Computed values

Q: What does HSE06 give for a neutral Al-on-P antisite in In2Al2PAs3 (Amm2) (32-atom cell)?
A: The theoretical widest band gap in the vicinity of the Fermi level is 0.607 eV and the theoretical HOMO-LUMO energy gap ΔE_HL is 0.069 eV.

Q: What does rMS-RPBEl give for VMgO3 (Cmcm)?
A: The theoretical widest band gap in the vicinity of the Fermi level is 1.867 eV and the theoretical HOMO-LUMO energy gap ΔE_HL is 1.795 eV.

Q: What does revPBE0+SOC give for Sb_P (site 3 of 3) in Na2Ge3P3 (P-1) (1 in every 18 substituted) (remark: doubtful: the cell isn't fully relaxed)?
A: The theoretical widest band gap in the vicinity of the Fermi level is 2.436 eV and the theoretical HOMO-LUMO energy gap ΔE_HL is 2.436 eV.

Q: What does TASK give for Pb_Bi in rhombohedral TaBiBa2O6 (1 in every 4 substituted)?
A: The theoretical widest band gap in the vicinity of the Fermi level is 2.285 eV and the theoretical HOMO-LUMO energy gap ΔE_HL is 0.000 eV.
Measurements on TaBiBa2O6 (R-3) find a band gap of 3.2 eV (film, 40 nm, optical absorption).

Q: What does PBEsol give for I_Se (6-fold site) in ZrCa6Se8 (I4/mmm) (1 in every 16 substituted)?
A: The theoretical widest band gap in the vicinity of the Fermi level is 1.588 eV and the theoretical HOMO-LUMO energy gap ΔE_HL is 0.000 eV.

Task: estimate the r2SCAN result for Ga2In2BAs5 (Cm).
Answer: theoretical widest band gap in the vicinity of the Fermi level 0.407 eV and theoretical HOMO-LUMO energy gap ΔE_HL 0.407 eV

Task: estimate the DD-PBE0 result for N_O (site 1 of 2) in ScGe2TaO8 (I-4m2) (1 in every 32 substituted).
Answer: theoretical widest band gap in the vicinity of the Fermi level 3.148 eV, theoretical HOMO-LUMO energy gap ΔE_HL 3.148 eV, total spin moment per cell 1 μB and largest local magnetic moment (spin contribution) 0.648 μB

Q: What does HSE06 give for Lu substituting for Sr in Sr2ScBiO6 (R-3) (1 in 8) (remark: doubtful)?
A: The theoretical widest band gap in the vicinity of the Fermi level is 2.315 eV.

Q: What does HSE06 give for Y_Te in gamma-TeO2 (P212121) (1 in every 8 substituted) (remark: doubtful: a missing or small moment may come from starting with too little spin, or none)?
A: The theoretical widest band gap in the vicinity of the Fermi level is 3.733 eV and the theoretical HOMO-LUMO energy gap ΔE_HL is 0.000 eV.
As measured, undoped TeO2 (amorphous) has an optical gap of 3.79 eV (bulk glass).

Q: What does HSE06 give for Se_As (site 6 of 6) in Ga8PAs6Sb (Pm) (1 in every 12 substituted) (remark: doubtful)?
A: The theoretical widest band gap in the vicinity of the Fermi level is 0.533 eV.

Q: What does HSE06 give for Pb_Na in Na2KCsTe2 (C2/m) (1 in every 8 substituted) (remark: doubtful)?
A: The theoretical widest band gap in the vicinity of the Fermi level is 1.288 eV.

Task: estimate the PBEsol result for Se_Te in TiCu2Rb2Te4 (C222) (1 in every 16 substituted).
Answer: theoretical widest band gap in the vicinity of the Fermi level 0.825 eV and theoretical HOMO-LUMO energy gap ΔE_HL 0.825 eV

Task: estimate the DD-r2SCANH result for Se_S (site 7 of 12) in GeS2 (Pc) (1 in every 24 substituted).
Answer: theoretical widest band gap in the vicinity of the Fermi level 4.103 eV and theoretical HOMO-LUMO energy gap ΔE_HL 4.103 eV
Experimentally, undoped GeS2 (phase not stated) has a band gap of 3.4 eV.

Q: What does r2SCAN give for Zn2CdMg2O5 (Imm2)?
A: The theoretical widest band gap in the vicinity of the Fermi level is 1.497 eV and the theoretical HOMO-LUMO energy gap ΔE_HL is 1.497 eV.

Task: estimate the HSE06 result for Al substituting for Ge in Cu2CoGeS4 (I-42m) (1 in 4) (remark: not the ground state; doubtful: the moment doesn't fit the electron count, so bands are partly filled on this k-mesh).
Answer: theoretical widest band gap in the vicinity of the Fermi level 1.199 eV, theoretical HOMO-LUMO energy gap ΔE_HL 0.000 eV, total spin moment per cell 12 μB and largest local magnetic moment (spin contribution) 2.506 μB

Q: What does HSE06 give for V_Cd^× (site 4 of 6) in ordered CdSe0.5Te0.5 (Pm) (24-atom supercell)?
A: The theoretical widest band gap in the vicinity of the Fermi level is 1.324 eV and the theoretical HOMO-LUMO energy gap ΔE_HL is 0.000 eV.

Q: What does HSE06 give for HZnOF (Pnma)?
A: The theoretical widest band gap in the vicinity of the Fermi level is 4.761 eV and the theoretical HOMO-LUMO energy gap ΔE_HL is 4.761 eV.
Measurements on HZnOF (Pna21) find an optical gap of 3.25 eV (298 K, indirect transition assumed, UV-Vis Tauc plot).

Task: estimate the HSE06 result for Se_Ti in cubic TiS2 (1 in every 16 substituted) (remark: doubtful: this method may have relaxed the cell to another structure than the given one).
Answer: theoretical widest band gap in the vicinity of the Fermi level 0.716 eV and theoretical HOMO-LUMO energy gap ΔE_HL 0.716 eV
In the lab, undoped TiS2 (C6 (CdI2 type), P-3m1) shows an optical gap of 0.7 eV (298 K, near-stoichiometric, slightly Ti-rich).

Task: estimate the HSE06 result for Ti_Lu in LuYLa2O6 (P21/c) (1 in every 4 substituted).
Answer: theoretical widest band gap in the vicinity of the Fermi level 2.870 eV, theoretical HOMO-LUMO energy gap ΔE_HL 2.725 eV, total spin moment per cell 1 μB and largest local magnetic moment (spin contribution) 0.753 μB

Q: What does HSE06 give for Si_B in Ga3BAs4 (P1) (1 in every 4 substituted)?
A: The theoretical widest band gap in the vicinity of the Fermi level is 0.693 eV and the theoretical HOMO-LUMO energy gap ΔE_HL is 0.000 eV.

Q: What does HSE06 give for V_Al^× in ordered In0.6Al0.4N (Imm2) (30-atom supercell)?
A: The theoretical widest band gap in the vicinity of the Fermi level is 0.500 eV, the theoretical HOMO-LUMO energy gap ΔE_HL is 0.500 eV, the total spin moment per cell is 3 μB and the largest local magnetic moment (spin contribution) is 0.702 μB.
When In0.6Al0.4N (alloy, P63mc) is measured, the optical gap is 2.3 eV (film, 298 K, apparent gap, high residual carrier concentration, optical transmittance).

Q: What does r2SCAN+D3(BJ)-ATM give for Mg_Pt in half-Heusler PtTiGe (F-43m) (1 in every 8 substituted)?
A: The theoretical widest band gap in the vicinity of the Fermi level is 0.205 eV and the theoretical HOMO-LUMO energy gap ΔE_HL is 0.000 eV.

Q: What does r2SCANh give for S_Te (site 4 of 5) in Hg3Cd3SeTe5 (Cm) (S doping level: 10%)?
A: The theoretical widest band gap in the vicinity of the Fermi level is 0.505 eV and the theoretical HOMO-LUMO energy gap ΔE_HL is 0.505 eV.

Q: What does N12-SX give for Si_O (4-fold site) in CaIrO3-type MgGeO3 (1 in every 30 substituted)?
A: The theoretical widest band gap in the vicinity of the Fermi level is 2.420 eV and the theoretical HOMO-LUMO energy gap ΔE_HL is 2.420 eV.
Experimentally, undoped MgGeO3 (Pbca) has an optical gap of 5.68 eV (polycrystal, 295 K, diffuse reflectance).